Simulation summary

According to PBE0, BiCrO3 (R32) (-1% uniaxial strain along [0001]) has a largest on-site spin moment of 2.475 μB. Measurements on unstrained BiCrO3 (monoclinic distorted perovskite, C2/c) find an ordered moment of 2.55 μB (powder, for Cr, neutron diffraction).
According to r2SCAN, Na4Cr5O12 (P-3) has a largest on-site spin moment of 2.410 μB.